Formula & Space group & Case & Theory & Remark & Result & experimental value \\
\hline
Ga3PAs2 & P3m1 & - & PBE & - & volume per atom 23 Å³ per atom & - \\
Al3GaP4 & P-43m & - & GFN1-xTB (tight binding) & - & volume per atom 22 Å³ per atom & - \\
LiAg & - & film, in (110) orientation,, t ≈ 11 Å, outermost Li atoms replaced with Gd & r2SCAN & - & magnetization M 1.6 μB per atom & - \\
Al12P9Sb2As & Cm & - & SevenNet-0 (machine-learned potential) & - & vL (polycrystal) 6.461 km s⁻¹; transverse elastic wave velocity in the polycrystal 3.307 km s⁻¹; θD^el 392.6 K & - \\
Fe6PbBi & P-6m2 & - & PBE & - & density of electronic states g(E) within roughly 0.4 eV on either side of the Fermi level 0.561 states/eV per atom; spin polarisation in the vicinity of the Fermi level -12.24 %; max. atomic spin moment ms 2.575 μ_B & - \\
MgO & - & film, in (001) orientation,, t ≈ 8 Å, outermost Mg atoms replaced with Zn & PBE+D3 & - & ionization potential (IP) 4.8 eV & - \\
half-Heusler MgCuSn & - & (110) face, film thickness 6.5 Å & rev-vdW-DF2 & doubtful & density of electronic states g(E) within roughly 0.2 eV on either side of the Fermi level 0.415 states/eV per atom & - \\
PdZn & - & film, in (101) orientation,, t ≈ 9 Å, outermost Zn atoms replaced with Mg & r2SCAN & - & density of electronic states g(E) within roughly 0.2 eV on either side of the Fermi level 0.306 states/eV per atom & - \\
1T-HfSe2 & P-3m1 & - & LDA & - & formation energy from the elements -1.3 eV per atom & - \\
SnSi2CGe2 & Imm2 & (100) face, film thickness 3.8 Å & LDA & - & γ_surf 1.0 J m⁻² & - \\
K2PdBr4 & P4/mmm & - & PET-OMAD-S (machine-learned potential) & - & formation energy from the elements -1.3 eV per atom & formation enthalpy = -938.1 kJ/mol (298 K) \\
Ru2GeSi & P21 & - & PBEsol & - & calculated electronic band gap 0.2 eV & RuSi0.5Ge0.5 (alloy, P213): band gap = 0.2 eV (electrical transport) \\
InGaSe2 & P2/m & - & PBE & - & density 5.931 g cm⁻³; mean NN distance 2.850 Å; lattice parameter a 7.033 Å; cell length b 4.077 Å; unit-cell parameter c 10.03 Å; β (conventional cell) 90.12 degrees & - \\
Na3YCl6 & R-3 & (11-20) surface, 10.5 Å film & HSE06@PBE & - & electron affinity χ 2.1 eV & - \\
GeSi4 & C2/m & (100) face, slab thickness 16.9 Å, H-passivated & LDA & - & ionization potential (IP) 4.7 eV & - \\
NbWHfTiO8 & Pm & - & r²SCAN+rVV10 & - & density of electronic states g(E) within roughly 0.4 eV on either side of the Fermi level 0.407 states/eV per atom & - \\